First-principles data

FeAl2O4 (iron(II) aluminate) in Fd-3m, cubic was studied in r2SCAN+rVV10, where its cohesive energy equals 6.17 eV per atom. NbIr in P4/mmm was studied in BLYP, where its bulk modulus equals 231 GPa. Experimentally, NbIr (P4/mmm) has a bulk modulus of 301 GPa (CuAu type). orthorhombic perovskite sodium magnesium trifluoride was studied in optB86b-vdW, where its bulk modulus equals 72 GPa. Measurements on it find a bulk modulus of 75.7 GPa (orthorhombic perovskite, 298 K, adiabatic, isotropic average). Within BEEF-vdW, hexagonal dinickel phosphide is found to have a volume of 11.3 Å³/atom. Measurements on Ni2P (P-62m) find a volume of 11.17 Å³/atom (diffraction).